First-principles data

PBE+U run on Sr2CoTeO6 (space group P21/c) finished: length of lattice vector a = 5.723 Å, cell length b = 5.705 Å, c = 9.808 Å, β (conventional cell) = 125.5 °; vs measured: a = 5.644 Å (powder, 298 K, joint X-ray and neutron Rietveld refinement, on the paper's own axes)
DFT (PBEsol) run on monoclinic TiZrSiGe (space group Pm), biaxially strained by -1.5% in the (001) plane finished: length of lattice vector a = 5.114 Å, cell length b = 3.690 Å, c = 6.891 Å, D_calc = 6.125 g cm⁻³, mean nearest-neighbor separation = 2.551 Å, shortest Zr–neighbor distance in the first coordination shell = 2.622 Å
DFT (PBE) run on monoclinic Co8Si3Ge (space group Pm) finished: length of lattice vector a = 4.931 Å, cell length b = 3.736 Å, c = 7.088 Å, D_calc = 7.991 g cm⁻³, mean nearest-neighbor separation = 2.318 Å, β (conventional cell) = 90.17 °
PBE+U run on rhombohedral InSbNi2O6 (space group R3) finished: length of lattice vector a = 5.286 Å, c = 14.21 Å; vs measured: a = 5.217, c = 14.017 Å (trigonal corundum-related Ni3TeO6 type, 295 K, hexagonal setting, X-ray powder diffraction)
DFT (PBEsol) run on trigonal AlGaIn2N4 (space group P3m1) finished: length of lattice vector a = 3.333 Å, c = 10.94 Å, D_calc = 6.032 g cm⁻³, mean nearest-neighbor separation = 1.989 Å, shortest N–neighbor distance in the first coordination shell = 1.887 Å, longest center-to-vertex distance in the N coordination polyhedron = 2.185 Å
rev-vdW-DF2 run on trigonal VWSeTe3 (space group P3m1), biaxially strained by -1.2% in the (0001) plane finished: length of lattice vector a = 3.445 Å, c = 13.77 Å, D_calc = 8.177 g cm⁻³, mean nearest-neighbor separation = 2.648 Å, shortest Se–neighbor distance in the first coordination shell = 2.564 Å, longest center-to-vertex distance in the Se coordination polyhedron = 2.564 Å
r2SCAN meta-GGA run on orthorhombic Sn4Pd (space group Ccce), uniaxial [001] strain of -1.5% finished: length of lattice vector a = 6.487 Å, cell length b = 11.69 Å, c = 6.350 Å, D_calc = 8.015 g cm⁻³, mean nearest-neighbor separation = 2.803 Å, shortest Sn–neighbor distance in the first coordination shell = 2.803 Å; vs measured: Sn4Pd (Ccce): a = 6.441 Å (298 K, Bond X-ray diffractometry, on the paper's own axes)
DFT (PBEsol) run on Ge3Si3N8 (space group C2), -0.8% biaxial strain in the (001) plane finished: length of lattice vector a = 9.294 Å, cell length b = 6.588 Å, c = 6.567 Å, D_calc = 4.761 g cm⁻³, mean nearest-neighbor separation = 1.758 Å, shortest N–neighbor distance in the first coordination shell = 1.728 Å
DFT (PBE) run on MgZn5As4 (space group P-42m) finished: length of lattice vector a = 6.020 Å, c = 5.939 Å, D_calc = 5.022 g cm⁻³, mean nearest-neighbor separation = 2.575 Å
DFT (PBEsol) run on hexagonal BiAgEu (space group P6_3/mmc), biaxially strained by +3% in the (0001) plane finished: length of lattice vector a = 5.007 Å, c = 7.443 Å, D_calc = 9.634 g cm⁻³, mean nearest-neighbor separation = 3.073 Å, shortest Bi–neighbor distance in the first coordination shell = 2.891 Å, longest center-to-vertex distance in the Bi coordination polyhedron = 2.891 Å; vs measured: unstrained BiAgEu (P63/mmc): a = 4.877, c = 8.139 Å (diffraction)
DFT (PBE) run on orthorhombic Co2CuGe2 (space group Pmma), biaxially strained by -1.6% in the (100) plane finished: length of lattice vector a = 5.073 Å, cell length b = 3.813 Å, c = 6.571 Å, D_calc = 8.535 g cm⁻³, mean nearest-neighbor separation = 2.392 Å, shortest Ge–neighbor distance in the first coordination shell = 2.341 Å
DFT (PBEsol) run on AgGaTe2 (space group Ama2) finished: length of lattice vector a = 8.850 Å, cell length b = 8.816 Å, c = 12.32 Å, D_calc = 5.982 g cm⁻³, mean nearest-neighbor separation = 2.641 Å; vs measured: AgGaTe2 (chalcopyrite, I-42d): density 6.08 g/cm³ (298 K)
DFT (PBEsol) run on tetragonal Al2CoRu (space group P4/mmm) finished: length of lattice vector a = 4.100 Å, c = 2.950 Å, D_calc = 7.168 g cm⁻³, mean nearest-neighbor separation = 2.525 Å, shortest Al–neighbor distance in the first coordination shell = 2.525 Å, longest center-to-vertex distance in the Al coordination polyhedron = 2.525 Å
DFT (PBEsol) run on tetragonal Ni4FeMn3 (space group P4/mmm), biaxially strained by +1% in the (001) plane finished: length of lattice vector a = 2.725 Å, c = 12.54 Å, D_calc = 8.125 g cm⁻³, mean nearest-neighbor separation = 2.481 Å, shortest Ni–neighbor distance in the first coordination shell = 2.469 Å, longest center-to-vertex distance in the Ni coordination polyhedron = 2.725 Å
DFT (PBEsol) run on ZrOS (space group P-4m2) finished: length of lattice vector a = 3.709 Å, D_calc = 4.072 g cm⁻³, mean nearest-neighbor separation = 2.200 Å, shortest Zr–neighbor distance in the first coordination shell = 2.009 Å, longest center-to-vertex distance in the Zr coordination polyhedron = 2.391 Å; vs measured: ZrOS (cubic, P213): density 4.87 g/cm³
DFT (PBEsol) run on orthorhombic NbTiSi2 (space group Cmmm), biaxially strained by +2.4% in the (001) plane finished: length of lattice vector a = 3.620 Å, cell length b = 4.592 Å, c = 7.345 Å, D_calc = 5.357 g cm⁻³, mean nearest-neighbor separation = 2.561 Å, shortest Si–neighbor distance in the first coordination shell = 2.544 Å